First-principles data

FeRh3Ni3 (I4mm) by DFT-LDA => density of states within about 0.2 eV of the Fermi level 1.584 states/eV per atom, spin polarisation near the Fermi level -7.19 %, largest spin moment on one atom 2.241 μB
MgZnBiSbN4 (Pc) by r²SCAN => lattice constant a 5.572 Å, lattice constant b 5.838 Å, lattice constant c 9.175 Å, density 6.668 g/cm³, mean distance to the nearest neighbour 2.056 Å, β of the conventional cell 127.3 °
GaAg6Mg5 (Immm) by GGA-PBEsol => calculated band gap 0.0 eV
β-CuRbC2 by HSE => formation energy 0.2 eV per atom
In2LiAgTe4 (Fmm2) by GGA-PBEsol => volume 32 Å³ per atom
Au3Pt4Cr (I4/mmm) by PBEsol+DMFT => largest lasting moment of a d shell in the paramagnet 3.656 μB, largest instantaneous moment of a d shell 3.861 μB
AgPd5AlGa (I4mm) by r²SCAN => density 10.29 g/cm³, mean distance to the nearest neighbour 2.636 Å, lattice constant a 4.144 Å, lattice constant c 13.85 Å, mean distance from the Ag site to its 12 nearest neighbours 2.868 Å
Zn4RuLu (F-43m) by PET-OMAD-S (machine-learned potential) => formation energy -0.3 eV per atom
Sc2GeO5 (C2/c), under uniaxial strain of -2% in the [010] direction by GGA-PBEsol => energy relative to the unstrained cell 2.826 meV/atom, uniaxial stress, positive in tension -3.569 GPa
Ce2GeCl2 (P-3m1), pressurized to 4 GPa by PBEsol+SOC => net magnetic moment 0.3 μB per atom
Sc4CdSb4Se (R3m) by PET-MAD-S 1.6 (machine-learned potential) => bulk modulus 47 GPa
GaAl2Fe9 (P-3m1) by HISS => calculated band gap 0.0 eV
Mn5Li7O12 (P2/m), -3% (100) biaxial strain, out-of-plane dimension fixed by HSE => net magnetic moment 0.5 μB per atom
Cr3As (Pm-3n) by MACE-MPA-0 (machine-learned potential) => shear modulus (Hill average) 110.1 GPa, Young's modulus (Hill average) 283.5 GPa, elastic constant C11 373.4 GPa, elastic constant C12 146.3 GPa, elastic constant C44 107.9 GPa, Poisson's ratio (Hill average) 0.287
Ru8Ni (I4/mmm) by GGA-PBEsol => volume 13 Å³ per atom
bismuth oxide (P6_3mc) by GGA-PBEsol => volume 15 Å³ per atom [measured: Bi2O3 (P-421c): volume 16.88 Å³/atom (diffraction)]